First-principles data

| formula | space group | theory | remark | result | experimental value |
|---|---|---|---|---|---|
| trigonal Co5Al2Te3 | No. 164 | r²SCAN+rVV10 | the magnetic order is undecided | maximum local magnetic moment 2.11 Bohr magnetons; μ_0M_s 0.23 T; absolute DOS spin polarization at EF 12 % | - |
| D019 WCo3 | - | r²SCAN | - | maximum local magnetic moment 1.13 Bohr magnetons; μ_0M_s 0.00 T; absolute DOS spin polarization at EF 0.00 %; energy of the lowest non-ferromagnetic order relative to the ferromagnetic state -24 meV per magnetic atom | - |
| tetragonal CrRuAl3 | No. 107 | r²SCAN | - | maximum local magnetic moment 3.10 Bohr magnetons; μ_0M_s 0.00 T; absolute DOS spin polarization at EF 0.00 %; energy of the lowest non-ferromagnetic order relative to the ferromagnetic state -124 meV per magnetic atom | - |
| orthorhombic TaVGe2 | No. 55 | r²SCAN | - | maximum local magnetic moment 0.37 Bohr magnetons; μ_0M_s 0.02 T; absolute DOS spin polarization at EF 8 % | - |
| tetragonal SrMnSi2O6 | No. 87 | r²SCAN+U | - | maximum local magnetic moment 4.08 Bohr magnetons; μ_0M_s 0.00 T; energy of the lowest non-ferromagnetic order relative to the ferromagnetic state -39.6 meV per magnetic atom | - |
| monoclinic Cu2PtRuO5 | No. 10 | r²SCAN | - | maximum local magnetic moment 0.39 Bohr magnetons; μ_0M_s 0.00 T; absolute DOS spin polarization at EF 0.00 %; energy of the lowest non-ferromagnetic order relative to the ferromagnetic state -8 meV per magnetic atom | - |
| monoclinic Mg3Co4Ge3 | No. 8 | r²SCAN | the magnetic order is undecided | maximum local magnetic moment 1.71 Bohr magnetons; μ_0M_s 0.05 T; absolute DOS spin polarization at EF 8 %; energy of the lowest non-ferromagnetic order relative to the ferromagnetic state -6 meV per magnetic atom | - |
| orthorhombic MnFeGe2 | No. 31 | r²SCAN | - | maximum local magnetic moment 3.04 Bohr magnetons; μ_0M_s 0.97 T; absolute DOS spin polarization at EF 40 %; energy of the lowest non-ferromagnetic order relative to the ferromagnetic state 34.2 meV per magnetic atom | - |
| Cr2FeP3 | Pnma | PBEsol | the magnetic order is undecided | maximum local magnetic moment 0.29 Bohr magnetons; μ_0M_s 0.00 T; absolute DOS spin polarization at EF 0.00 %; energy of the lowest non-ferromagnetic order relative to the ferromagnetic state -1 meV per magnetic atom | - |
| BaY3Si2 | P-1 | r²SCAN | - | maximum local magnetic moment 0.32 Bohr magnetons; μ_0M_s 0.01 T; absolute DOS spin polarization at EF 4 %; energy of the lowest non-ferromagnetic order relative to the ferromagnetic state -11 meV per magnetic atom | - |
| tetragonal Ir2MnGa | No. 123 | PBEsol | - | maximum local magnetic moment 2.57 Bohr magnetons; μ_0M_s 0.00 T; absolute DOS spin polarization at EF 0.00 %; energy of the lowest non-ferromagnetic order relative to the ferromagnetic state -235 meV per magnetic atom | - |
| cubic Mn3Al2B | No. 213 | r²SCAN | - | maximum local magnetic moment 2.58 Bohr magnetons; μ_0M_s 1.25 T; absolute DOS spin polarization at EF 10 %; energy of the lowest non-ferromagnetic order relative to the ferromagnetic state 6 meV per magnetic atom | - |
| Fe5Si3 | I4/mcm | PBEsol | - | maximum local magnetic moment 1.88 Bohr magnetons; μ_0M_s 0.00 T; absolute DOS spin polarization at EF 0.00 %; energy of the lowest non-ferromagnetic order relative to the ferromagnetic state -8 meV per magnetic atom | Fe5Si3 (D8_8 (Mn5Si3 type), P63/mcm): ordered moment = 1.55 μB (for Fe, 0 K, 6g site); Fe5Si3 (P63/mcm): saturation magnetisation = 0.75 T |
| LaTi4Pd2 | P42/mnm | r²SCAN | - | maximum local magnetic moment 0.48 Bohr magnetons; μ_0M_s 0.00 T; absolute DOS spin polarization at EF 0.00 %; energy of the lowest non-ferromagnetic order relative to the ferromagnetic state -16 meV per magnetic atom | - |
| orthorhombic NaLaTc2O6 | No. 26 | HSE06 | - | maximum local magnetic moment 1.50 Bohr magnetons; μ_0M_s 0.00 T; energy of the lowest non-ferromagnetic order relative to the ferromagnetic state -249 meV per magnetic atom | - |
| BaZrNbSe5 | P-1 | r²SCAN | the magnetic order is undecided | maximum local magnetic moment 0.22 Bohr magnetons; μ_0M_s 0.01 T; absolute DOS spin polarization at EF 30 %; energy of the lowest non-ferromagnetic order relative to the ferromagnetic state 0.0 meV per magnetic atom | - |
| trigonal MgVBe2 | No. 156 | r²SCAN | - | maximum local magnetic moment 2.35 Bohr magnetons; μ_0M_s 0.26 T; absolute DOS spin polarization at EF 43 % | - |
| triclinic NiSc2O5 | No. 2 | r²SCAN+U | the magnetic order is undecided | maximum local magnetic moment 0.77 Bohr magnetons; μ_0M_s 0.00 T; absolute DOS spin polarization at EF 77 %; energy of the lowest non-ferromagnetic order relative to the ferromagnetic state 0.0 meV per magnetic atom | - |
| SrSc3As3 | P4/nmm | r²SCAN | the magnetic order is undecided | maximum local magnetic moment 0.30 Bohr magnetons; μ_0M_s 0.03 T; absolute DOS spin polarization at EF 34 %; energy of the lowest non-ferromagnetic order relative to the ferromagnetic state 0.0 meV per magnetic atom | - |
| triclinic YAuRu2O6 | No. 2 | r²SCAN | the magnetic order is undecided | maximum local magnetic moment 1.35 Bohr magnetons; μ_0M_s 0.00 T; absolute DOS spin polarization at EF 0.00 %; energy of the lowest non-ferromagnetic order relative to the ferromagnetic state -28 meV per magnetic atom | - |
| monoclinic AuVSe3 | No. 11 | r²SCAN+rVV10 | the magnetic order is undecided | maximum local magnetic moment 1.32 Bohr magnetons; μ_0M_s 0.12 T; absolute DOS spin polarization at EF 46 %; energy of the lowest non-ferromagnetic order relative to the ferromagnetic state 0.0 meV per magnetic atom | - |
| tetragonal KNiCoSe2 | No. 119 | PBEsol | - | maximum local magnetic moment 1.53 Bohr magnetons; μ_0M_s 0.00 T; absolute DOS spin polarization at EF 0.00 %; energy of the lowest non-ferromagnetic order relative to the ferromagnetic state -13 meV per magnetic atom | - |
| tetragonal CrMn4B3 | No. 140 | r²SCAN | - | maximum local magnetic moment 2.24 Bohr magnetons; μ_0M_s 1.14 T; absolute DOS spin polarization at EF 68 % | - |
| NiPd7 | Fm-3m | r²SCAN | - | maximum local magnetic moment 1.14 Bohr magnetons; μ_0M_s 0.34 T; absolute DOS spin polarization at EF 70 %; energy of the lowest non-ferromagnetic order relative to the ferromagnetic state 49 meV per magnetic atom | - |
| triclinic BaNi2TiO6 | No. 1 | r²SCAN+U | - | maximum local magnetic moment 1.68 Bohr magnetons; μ_0M_s 0.00 T | - |
| monoclinic Fe2P3O10Cl | No. 7 | r²SCAN | - | maximum local magnetic moment 3.88 Bohr magnetons; μ_0M_s 0.00 T; energy of the lowest non-ferromagnetic order relative to the ferromagnetic state -27 meV per magnetic atom | - |
| cubic ZnNiFe4O8 | No. 216 | r²SCAN+U | - | maximum local magnetic moment 4.01 Bohr magnetons; μ_0M_s 1.39 T; energy of the lowest non-ferromagnetic order relative to the ferromagnetic state -35 meV per magnetic atom | Ni0.5Zn0.5Fe2O4 (alloy, spinel, Fd-3m): saturation magnetisation = 0.4946 T (ceramic, at 10 kOe, 1.11% porosity, vibrating sample magnetometer) |
| rhombohedral MnCoGa2 | No. 166 | r²SCAN | - | maximum local magnetic moment 3.71 Bohr magnetons; μ_0M_s 0.00 T; absolute DOS spin polarization at EF 0.00 %; energy of the lowest non-ferromagnetic order relative to the ferromagnetic state -67.8 meV per magnetic atom | MnCoGa2 (Fm-3m): saturation moment per atom = 0.335 μB (5 K, magnetometry) |
| trigonal MnGeTeO6 | No. 149 | r²SCAN+U+rVV10 | - | maximum local magnetic moment 4.33 Bohr magnetons; μ_0M_s 0.00 T; energy of the lowest non-ferromagnetic order relative to the ferromagnetic state -5 meV per magnetic atom | - |
| monoclinic Sc2Co3Ni5 | No. 12 | r²SCAN | - | maximum local magnetic moment 1.84 Bohr magnetons; μ_0M_s 0.56 T; absolute DOS spin polarization at EF 52 %; energy of the lowest non-ferromagnetic order relative to the ferromagnetic state 11 meV per magnetic atom | - |
| triclinic BaFe2O3(OH)2·9H2O | No. 2 | r²SCAN+U+rVV10 | - | maximum local magnetic moment 3.69 Bohr magnetons; μ_0M_s 0.00 T; energy of the lowest non-ferromagnetic order relative to the ferromagnetic state -240 meV per magnetic atom | - |
| Fe3Sb2 | C2/m | r²SCAN+rVV10 | the magnetic order is undecided | maximum local magnetic moment 2.80 Bohr magnetons; μ_0M_s 0.94 T; absolute DOS spin polarization at EF 48 %; energy of the lowest non-ferromagnetic order relative to the ferromagnetic state 0.0 meV per magnetic atom | - |